First-principles data

## Fe3SnGe2 (space group P6/mmm)
r2SCAN results
formation energy: 0.04 eV/atom

## Cu2MgSiSe4 (space group Pmn21)
HSE06 results
complexity factor of the holes in HSE06: 1.2
hole mass in HSE06, in the lightest direction: 0.36 mₑ
hole mass in HSE06, in the heaviest direction: 1.67 mₑ
least vertical distance from the holes' band to the next, near its edge, in HSE06: 0.10 eV
assured complexity factor of the holes in HSE06: 1.2
assured density-of-states mass of the holes in HSE06: 0.82 mₑ

## Sr₂BN₂I (space group P2₁/m)
an optimally tuned hybrid with spin-orbit coupling results
calculated band gap: 4.56 eV

## RbCu₂TaSe₄ (space group Ama2)
r2SCAN results
volume: 27.0 Å³/atom
measured: volume 26.66 Å³/atom (diffraction)

## ScMg2Al (space group Pmmm)
r2SCAN results
formation energy: -0.20 eV/atom

## Hf₆Zn₇ (space group R-3m)
r2SCAN results
volume: 17.3 Å³/atom

## Fe2Zn5 (space group R-3m)
r2SCAN results
volume: 13.7 Å³/atom

## Sc₃Mo₂Ge₃ (space group P6₃/mcm)
r2SCAN results
bulk modulus: 137 GPa

## Tm2MgGe2 (space group P4/mbm)
r2SCAN results
shear modulus: 66 GPa
Young's modulus: 156 GPa

## ZrRh (space group Pm-3m), (210) surface
r2SCAN results
work function: 3.67 eV

## Ag3MnF7 (space group P4/mnc), (001) surface, slab: large
the study of adsorption in HSE06 (starting from r²SCAN+rVV10's structures) results
adsorption energy of CO by HSE06: -0.86 eV

## LaNbSi (space group P4/nmm)
PBEsol results
mean energy of a set of vacancies: 2.61 eV

## CuSn₁₅Te₁₆ (space group R3m)
r²SCAN+rVV10 results
density: 6.40 g/cm³
energy above competing phases: 16 meV/atom
cohesive energy: 3.26 eV/atom
states at Fermi level: 0.24 per eV per atom

## CuAu (1110) (space group Imma)
r2SCAN results
adsorption energy of S by r2SCAN: -1.049 eV

## V₆O₁₁ (space group P-1)
HSE06 results
largest atomic moment: 1.47 μB
magnetisation: 0.55 T
lead of parallel spins over the best other order: 3 meV per magnetic atom

## PbLa₂S₄ (space group I-42d)
r²SCAN+rVV10 results
calculated band gap: 2.44 eV

## spinel MnCr₂S₄ (space group Fd-3m)
r2SCAN results
net magnetic moment: 0.86 μB/atom
measured: saturation moment per atom 0.1857 μB (powder, 4.2 K, magnetisation)

## Pd₁₃Ge₂ (space group C2/m)
r2SCAN results
bulk modulus: 174 GPa

## Tm₂MoO₆ (space group C2/c)
HSE06 results
remark: 4f levels left out
calculated band gap: 3.28 eV

## Ni2CrTe3 (space group P21/m)
r²SCAN+rVV10 results
largest atomic moment: 2.94 μB
magnetisation: 0.00 T
size of the spin polarisation at Fermi level: 0.00 %
lead of parallel spins over the best other order: -12 meV per magnetic atom

## Fe₂CoAl₄ (110) (space group I4/mmm)
RPBE results
adsorption energy of N by RPBE: -0.99 eV

## AgAlTeSe (space group I212121), neutral Ag vacancy, Ag-rich
r²SCAN+rVV10 results
formation energy: 0.74 eV

## Bi3SbTe6 (space group R-3m)
r²SCAN+D4 results
shear modulus: 17 GPa
Young's modulus: 43 GPa

## D8m W₅Si₃
r2SCAN results
adsorption energy of H2O by r2SCAN: -0.95 eV

## Rb₈Na₁₆Sb₇PSe₃₂ (301) (space group I-42m)
r2SCAN results
remark: perhaps lowered by a distortion
surface energy: 0.30 J/m2

## ordered Nb₃Ga₀.₂₅Al₀.₇₅ (space group Pmmm)
r2SCAN results
formation energy: -0.23 eV/atom

## Hg₈Zn₇VO₁₆ (space group C2/m)
r²SCANh results
net magnetic moment: 0.00 μB/atom

## NbO₂ (space group P2₁/c)
r2SCAN results
shear modulus: 87 GPa
Young's modulus: 232 GPa
measured: NbO2 (tetragonal, I41/a): shear modulus 97.19 GPa (296 K, Hill average from single-crystal constants, ultrasonic pulse)

## Hg₂WO₄ (space group C2/c)
r²SCAN+rVV10 results
shear modulus: 20 GPa
Young's modulus: 56 GPa

## TiSb₃C₈N₈H₂₀F₂₄ (space group P1)
r²SCAN+rVV10 results
density: 2.69 g/cm³
energy above competing phases: 205 meV/atom
cohesive energy: 4.14 eV/atom

## TiNb₂N (space group P4/nmm)
HSE06 results
calculated band gap: 0.00 eV

## Nb₆InBi (space group Pm-3)
r2SCAN results
shear modulus: 29 GPa
Young's modulus: 81 GPa